We ran DFT (PBE) on Fe3 Ga1 O6 (space group R3) and found that its maximum local spin moment is 3.781 μB.
When Al substituting for Si in GeSi2O6 (space group C2) (1 in 8) is calculated with DFT (r2SCAN), the calculated widest gap in the density of states around E_F is 5.207 eV and the calculated occupied-unoccupied gap is 0.032 eV.
We ran DFT (r2SCAN) on a neutral V vacancy in TiVC2 (space group R-3m) (28-atom cell, from the pure elements) and found that its formation enthalpy is 6.43 eV.
When Al1 Ba1 Ge1 (space group P-6m2) is calculated with DFT (r2SCAN), the density of electronic states g(E) within roughly 0.4 eV on either side of the Fermi level is 0.464 states/eV per atom.
When Hf1 O12 Pb4 Sn2 Zr1 (space group Amm2) is calculated with SevenNet-l3i5 (machine-learned potential), the volume per atom is 14.6 A^3/atom.
When a (11-20) slab of Cl1 H1 Na2 (about 7 Å thick ({110} on the underlying cubic axes), with F for the outermost Cl) is calculated with HSEsol, the ionization potential is 4.68 eV.
When a (001) slab of Co (cobalt) (about 12 Å thick, with Ni for the outermost Co) is calculated with WC, the density of electronic states g(E) within roughly 0.2 eV on either side of the Fermi level is 1.279 states/eV per atom, the spin polarization near the Fermi level is -74.85 % and the maximum local spin moment is 1.748 μB.
When Cd2 S1 Se1 (space group Pmn21) is calculated with AM05, the volume per atom is 26.9 A^3/atom.
When a neutral Se antisite on the W site in Mo1 Se2 Te2 W1 (space group P3m1) (24-atom cell) is calculated with rev-vdW-DF2, the mean radial shift ⟨Δr⟩ of the defect's first neighbours (negative if inward) is 0.204 Å and the maximum host-atom displacement is 0.591 Å.
We ran AM05 on a (110) film of NiZn (about 12 Å thick) and found that its vacuum work function is 4.48 eV.
When the (100) surface of FeB2 (iron diboride) (space group Pnma) (11.9 Å film) is calculated with LAK (remark: doubtful: it includes the strain energy of another functional's geometry), the surface formation energy is 2.57 J/m².
We ran DFT (PBE) on O1 Pb2 S1 (space group Pmc21) (remark: doubtful: it includes the strain energy of another functional's geometry) and found that its mixing energy relative to PbO and PbS in the Pbcm structure is 144.8 meV atom⁻¹.
We ran DFT-LDA on As4 Ga5 P1(11-20) surface (space group R3m) (8.1 Å film) and found that its calculated minimum direct band gap is 1.201 eV. In experiments on bulk As4 Ga5 P1 (alloy, F-43m), the band gap is 1.62 eV (300 K).
We ran DFT (PBE) on the (100) surface of TaNi3 (space group Pmmn) (8.5 Å film) and found that its surface formation energy is 2.23 J/m².
We ran DFT-LDA on Cu1 Y1 (space group Pm-3m) and found that its density of electronic states g(E) within roughly 0.4 eV on either side of the Fermi level is 0.735 states/eV per atom.
When Bi substituting for Ge in GeSi9 (space group R3m) (1 in 4) is calculated with DFT (r2SCAN), the substitutional energy is 1.87 eV.